orthorhombic Sb2Se3 [Pnma]
functional: r2SCAN+rVV10
magnetic moment per atom: 0.00 Bohr magnetons per atom

tetragonal Nb2O5 [P4_2/m]
functional: BEEF-vdW
V/N: 13.9 Å³ per atom
experiment: Nb2O5 (C2/c): volume = 11.91 Å³/atom (diffraction)

Zn2BeS3 [Cc], (22-1) surface
functional: r2SCAN+rVV10
surface energy σ: 0.95 J/m²

cubic Tc3Sb3As4 [Im-3m], (211) slab
functional: r2SCAN+rVV10
ionization potential: 4.70 eV

monoclinic PbTcO3 [C2/c]
functional: DFT (r2SCAN)
maximum magnetic moment on an individual atom: 1.49 μ_B
net magnetization: 0.00 T
energy change from FM to the most stable non-FM ordering: -242 meV per magnetic atom

tetragonal HfZr2Si [P4_2/n], face: (0 0 1), rich: Si
functional: DFT (r2SCAN)
surface formation energy of the most stable termination of the (001) facet at the upper limit of the silicon chemical potential: 1.93 J/m²

orthorhombic Ca2SiO4 [Pna2_1]
functional: DFT (r2SCAN)
V/N: 12.9 Å³ per atom
experiment: Ca2SiO4 (P21/c): volume = 12.38 Å³/atom (diffraction)

orthorhombic InAlAs2 [Pna2_1]
functional: hybrid DFT (HSE06)
theoretical direct band gap: 1.67 eV
theoretical band gap including spin-orbit coupling: 1.56 eV

orthorhombic Ca2BN2H [Pnma]
functional: DFT (r2SCAN)
ΔE vs. competing phases: -17 meV/atom
cohesion energy: 4.92 eV per atom

hexagonal Ti5AlSn3 [P6_3/mcm]
functional: DFT (r2SCAN)
modulus of rigidity: 75 GPa
Young's modulus (Y): 185 GPa

monoclinic Sr4AgO6 [C2/c]
functional: hybrid DFT (HSE06)
theoretical bandgap: 1.71 eV

rhombohedral Na2Ti4Nb4VN11 [R-3m]
functional: DFT (r2SCAN)
calculated density: 5.88 g cm⁻³
ΔE vs. competing phases: 8 meV/atom
cohesion energy: 6.16 eV per atom
DOS(EF): 0.05 per eV per atom

trigonal PuS2 [P-3m1]
functional: r2SCAN+rVV10
V/N: 26.7 Å³ per atom

trigonal Ta8C6N3 [P-31m], rich: C
functional: DFT (r2SCAN)
γ (most stable face and termination, C-rich limit): 0.92 J/m²
WF of the energetically favored termination of the easiest-to-form face at the C-rich end of the chemical potential range: 5.57 eV

rhombohedral Pb4TiIr3O14 [R-3m], (10-11) slab
functional: DFT (r2SCAN)
surface energy σ: 0.99 J/m²

orthorhombic Ba4Ag4In16H [Pmm2], spin polarisation off
functional: DFT (r2SCAN)
formation energy from the elements: -0.33 eV per atom

trigonal Cs2NaGdH2F4 [P-3m1]
functional: an estimate of Ce³⁺'s light (r2SCAN+U ΔSCF and a learned potential's force constants)
estimated Ce³⁺ Stokes shift: 0.23 eV
est. emission FWHM per band (Ce³⁺ doublet, 300 K): 301 meV

tetragonal Ba4La2Cu4Ta2O17 [P4/mmm], neutral vacancy on the O sublattice
functional: DFT (r2SCAN)
total magnetic moment change ΔM upon vacancy formation: 0.00 μ_B

tetragonal Cu2BeGeSe4 [I-42m], (102) slab
functional: DFT (r2SCAN)
work function Φ: 5.41 eV

hexagonal Sc2Co3Si [P6_3/mmc], (10-12) slab
functional: RPBE
remark: on (10−12), next to Co and Sc
Ea(N2(g) dissociative adsorption, RPBE): 0.01 eV
RPBE dissociative adsorption energy of N2 (adjacent fragments): -1.02 eV

TaNbC [P3m1], interstitial He
functional: DFT (r2SCAN)
single-atom helium binding energy in the host: -3.79 eV
excess volume of the cell with one added He atom over the pristine cell: 4.5 Å3
Δμ_tot of the cell upon incorporation of a single He atom: 0.00 μ_B

tetragonal Pt2Be [P4/mmm]
functional: DFT (r2SCAN)
formation energy from the elements: -0.57 eV per atom

In32GeBi30Te [P-43m]
functional: r2SCAN+rVV10
formation energy from the elements: -0.05 eV per atom

Ca2MgZnAs2Se [R3m], start: r²SCAN
functional: G₀W₀@r2SCAN
min. Eg^dir (G0W0, r2SCAN start): 2.25 eV
Eg,dir − Eg (G0W0 on r2SCAN): 0.00 eV